Calculated properties

According to HSE06, As2 Ge1 Te4 (P6_3mc) has a theoretical smallest direct band-gap energy E_g,dir of 0.57 eV.

According to r2SCAN, a (111)-oriented surface of Bi1 Ru1 S1 (Pbca) has a surface energy γ of 1.09 J/m2.

According to r2SCAN, C3 Mo3 Ti1 (Pmma) has a net magnetization of 0.00 μB per atom.

According to r2SCAN+D4, Bi2 Pt3 Te4 (P-3m1) has a calculated density of 10.92 g/cm³, an energy relative to competing phases of 16 meV atom⁻¹ and a total DOS at the Fermi energy of 0.34 per eV per atom.

According to r2SCAN+U, GaCrMo2O8 (Cm) has a shear modulus G of 61 GPa and a Young's modulus of 164 GPa.

When MoN (P63mc) is measured, the volume is 10.01 Å³/atom (diffraction). According to r2SCAN, molybdenum mononitride (Pnma) has a mean atomic volume of 10.1 Å³ per atom.

According to PBEsol, the (103) surface of La3CTe (Pnma) has a surface energy γ of 0.67 J/m2.

At the the study of adsorption in HSE06 (starting from r2SCAN+rVV10's structures) level, a (101)-oriented surface of Hf1 Na2 Te3 (C2/c) shows a ΔE_ads(CO) at the HSE06 level of -0.69 eV.

According to r2SCAN+rVV10, Hf1 K2 Mg1 Te4 (P2/m) has a net magnetization of 0.00 μB per atom.

According to HSE06, Cd8 Mg7 Sn1 Te32 Zn16 (P-42m) has an E_f of -0.67 eV atom⁻¹.

At the r2SCAN level, Li1 Mg2 Na1 O8 Sb2 (I-4) shows a calculated density of 4.56 g/cm³ and a cohesion energy of 4.53 eV atom⁻¹.

According to band alignment in G0W0 (on r2SCAN's bands), a (001)-oriented surface of H1 N2 O2 P1 Ra2 (Pnma) has a G₀W₀ ionization energy (IE) of the lowest-energy facet of 4.03 eV and an electron affinity from one-shot GW of -1.03 eV.

According to r2SCAN+rVV10, CsInS2 (C2/c) has a net magnetization of 0.00 μB per atom.

According to r2SCAN, TlCd2O2(BO3) (C2/m) has a calculated density of 7.47 g/cm³, an energy relative to competing phases of 16 meV atom⁻¹ and a cohesion energy of 4.25 eV atom⁻¹.

According to LDA, a Vac_N[0] center in Au1 Hf2 N2 Sc1 (P6_3/mmc) (N-rich) has a ΔE_f of 4.94 eV.

At the r2SCAN+rVV10 level, In4 N9 W6 (R3m) shows a calculated density of 11.85 g/cm³, an energy relative to competing phases of 19 meV atom⁻¹, a cohesion energy of 5.95 eV atom⁻¹ and a total DOS at the Fermi energy of 0.28 per eV per atom.

At the r2SCAN level, C2 Co1 Y1 (P4_1) shows a calculated density of 5.96 g/cm³, an energy relative to competing phases of -65 meV atom⁻¹ and a cohesion energy of 6.41 eV atom⁻¹.

According to r2SCAN, against HSE06's band edges, Mg on Sc's site in Sc6WO12 (R-3) has a position of the defect's donor level below E_CBM of 3.69 eV, a depth of the deepest CTL from the closest band edge of 0.97 eV and an acceptor charge transition level referenced to the VBM of 0.97 eV.

At the vdW-DF-cx level, Rb5AgRh4I18 (P3m1) shows a mean atomic volume of 37.9 Å³ per atom.

At the PBEsol level, a (001)-oriented surface of Al7 Rh5 Sc1 (Imm2) shows a surface energy γ of 1.74 J/m2.

In experiments on MnGa2Se4 (I-4), the ordered moment is 4.8 μB (for Mn, neutron powder diffraction at 4.2 and 3 K). At the r2SCAN+rVV10 level, defect chalcopyrite manganese gallium selenide shows a max. atomic moment of 4.27 Bohr magnetons, a magnetization of 0.00 T and an energy gain of the FM state over the most stable alternative spin configuration of -9 meV per magnetic atom.

According to r2SCAN+U, brannerite-type zinc metavanadate has a shear modulus G of 38 GPa and a Young's modulus of 95 GPa.

As measured, Ni0.5Pt0.5 (alloy, Fm-3m) has an ordered moment of 0.28 μB (for Ni, magnetic diffuse neutron scattering). As measured, NiPt (disordered, Fm-3m) has a saturation moment per atom of 0.25 μB (disordered, vibrating sample magnetometer). According to r2SCAN, NiPt (P3m1) has a max. atomic moment of 1.11 Bohr magnetons, a magnetization of 0.00 T, a magnitude of the spin polarisation of the Fermi-level density of states of 0.00 % and an energy gain of the FM state over the most stable alternative spin configuration of -9 meV per magnetic atom.

At the r2SCAN level, Al2 B8 In1 Sb1 Ti7 (P3m1) shows a mean atomic volume of 12.5 Å³ per atom.

At the r2SCAN level, the (001) surface of Sr2YW2N6 (I4/mmm) shows a surface energy γ of 0.63 J/m2.

At the r2SCAN level, zinc metagermanate ilmenite shows a bulk modulus B of 196 GPa.

At the r2SCAN+rVV10 level, a (111)-oriented surface of Hg1 Mo1 Ti2 (Fm-3m) shows a surface energy γ of 2.32 J/m2.

According to r2SCAN, the (100) surface of Na2ZnGeTe4 (I-4) has a surface energy γ of 0.26 J/m2.

According to HSE06+D3, Cu1 Ga1 Te4 Zn2 (I-42m) has a theoretical E_g of 1.87 eV.

At the r2SCAN level, ilmenite-type ZnMnO3 shows a bulk modulus B of 195 GPa.

According to r2SCAN+U, Cu1 O6 Ta1 W1 (P-42_1m) has a calculated density of 8.26 g/cm³ and an energy relative to competing phases of 50 meV atom⁻¹.

According to derived from a search for surface states (r2SCAN), Ag1 Cl3 Ga1 H2 Si3 (C2/m) has a surface-to-bulk band gap ratio (semilocal DFT) of 100 %.